DFT results

- Ga$_3$AlP$_2$As$_2$ [Amm2, #38], uniaxial strain ε = +2.4% along [010]: DFT (PBE) volume 22.5 Å³/atom
- strontium zirconate [Imma, #74]: DFT (PBE) density 5.334 g/cm³, mean distance to the nearest neighbour 2.188 Å, lattice constant a 5.857 Å, lattice constant b 8.224 Å, lattice constant c 5.865 Å, shortest distance from Zr to another atom 2.103 Å; vs expt.: SrZrO3 (Pnma): density = 5.45 g/cm³
- MoAsF [R3m, #160], uniaxial strain ε = +2.25% along [1$\bar{1}$00]: PBE+D3(BJ) computed smallest direct gap 1.287 eV
- Nb3ZrN4 [C2/m]: r2SCAN meta-GGA computed band gap 0.00 eV
- PtNi$_3$Al$_4$ [R3, #146], uniaxial strain ε = -0.5% along [0001]: DFT (PBEsol) mean transverse strain 0.164 %
- Os [P63/mmc], -1% uniaxial strain along [11-20]: DFT-LDA volume 13.6 Å³/atom; vs expt.: unstrained Os (P63/mmc): volume = 13.98 Å³/atom (diffraction)
- zinc metasilicate [Imm2, #44], (100) biaxial strain, ε = -1.2%: DFT (PBEsol) hole mass (harmonic mean over directions) 0.990 m_e, energy relative to the unstrained cell 4.138 meV/atom, mean in-plane stress, positive in tension -6.048 GPa
- W2TaN3 [P-6m2]: DFT (PBE) volume 10.6 Å³/atom
- TiTeO$_4$ [Cmmm, #65]: DFT (PBEsol) volume 12.2 Å³/atom
- BaCaHf$_2$O$_6$ [I4mm, #107]: MACE-MPA-0 (machine-learned potential) volume 14.5 Å³/atom
- EuSrHfZrO$_6$ [F$\bar{4}$3m, #216], at p = 6 GPa: MACE-MPA-0+D3(BJ) (machine-learned potential) volume 13.8 Å³/atom
- Ru$_3$Nb$_2$N$_5$ [R$\bar{3}$m, #166], lattice parameters set to Ti$_3$Nb$_2$N$_5$ values: DFT (PBE) mean distance to the nearest neighbour 2.085 Å, mean distance from the Ru site to its 6 nearest neighbours 2.139 Å
- hafnium germanate [P2/c, #13]: DFT (PBEsol) mean distance from the Ge site to its 6 nearest neighbours 1.926 Å
- Hf3SiO8 [C2/m], +1% biaxial strain in the (010) plane: MACE-MPA-0 (machine-learned potential) energy relative to the unstrained cell 2.334 meV/atom, mean in-plane stress, positive in tension 3.235 GPa
- LaMn$_2$PbO$_6$ [R32, #155]: PBE+U lattice constant a 5.594 Å, lattice constant c 13.48 Å
- AgPd$_2$Sb [R$\bar{3}$m, #166], at p = 4.5 GPa: r2SCAN meta-GGA lattice constant a 4.548 Å, lattice constant c 22.65 Å, density 10.86 g/cm³, mean distance to the nearest neighbour 2.728 Å, mean distance from the Pd site to its first shell of neighbours 2.879 Å
- NiAu [C2/m, #12]: DFT-LDA density of states within about 0.2 eV of the Fermi level 1.222 states/eV per atom, spin polarisation near the Fermi level -53.42 %, largest spin moment on one atom 0.310 μB
- ordered Al$_{0.2}$Ga$_{0.8}$As [R3m, #160]: GFN1-xTB (tight binding) elastic Debye temperature 286.2 K
- ZrVSi$_2$ [Pmn2$_1$, #31]: DFT-LDA computed band gap 0.00 eV
- HfMoN$_2$ [P$\bar{3}$m1, #164]: r2SCAN meta-GGA lattice constant a 2.959 Å, lattice constant c 5.752 Å, density 11.52 g/cm³, mean distance to the nearest neighbour 2.229 Å
- CdTiAs2 [R3m]: PET-OMAD-S (machine-learned potential) energy of formation -0.15 eV/atom
- zinc-blende niobium nitride [F$\bar{4}$3m, #216]: r2SCAN+rVV10 density of states within about 0.2 eV of the Fermi level 0.659 states/eV per atom
- parkerite-type Pd$_3$Bi$_2$Se$_2$, (010) biaxial strain, ε = +3%: DFT (PBEsol) longest distance from Bi to its first shell of neighbours 3.085 Å, strain normal to the (010) plane -2.651 %
- lithium hydroxide [P4/nmm, #129], uniaxial strain ε = -0.8% along [110]: PBE0@PBE computed smallest direct gap 6.937 eV
- Al2GaInSb4 [Pmm2]: DFT (PBE) computed band gap 0.51 eV
- AsSb$_3$ [Cm, #8], +1% biaxial strain parallel to (100), zero out-of-plane strain: DFT-LDA computed band gap 0.00 eV
- SnSSe [P$\bar{3}$m1, #164], (0001) biaxial strain, ε = +1%: DFT-LDA hole mass (harmonic mean over directions) 0.588 m_e
- Pt$_2$NiCu$_3$ [Cm, #8]: DFT (PBEsol) lattice constant a 13.27 Å, lattice constant b 2.667 Å, lattice constant c 4.439 Å, density 14.14 g/cm³, mean distance to the nearest neighbour 2.541 Å, β of the conventional cell 107.0 °
- Fe$_2$Co$_3$Pt$_3$ [P4mm, #99], uniaxial strain ε = +1% along [100]: DFT (PBEsol) net moment 1.45 μB/atom
- LaYCo$_6$Sn$_4$ [P6/mmm, #191]: vdW-DF2 energy of formation 0.13 eV/atom
- Mn3ZnN [Pm-3m], on the lattice of Ni3ZnN: DFT (PBE) computed band gap 0.00 eV
- YAlGaN$_3$ [P3m1, #156]: PET-OMAD-S (machine-learned potential) shear modulus (Hill average) 71.99 GPa, Young's modulus (Hill average) 192.9 GPa, elastic constant C11 355.8 GPa, elastic constant C12 152.9 GPa, elastic constant C13 90.19 GPa, elastic constant C33 424.5 GPa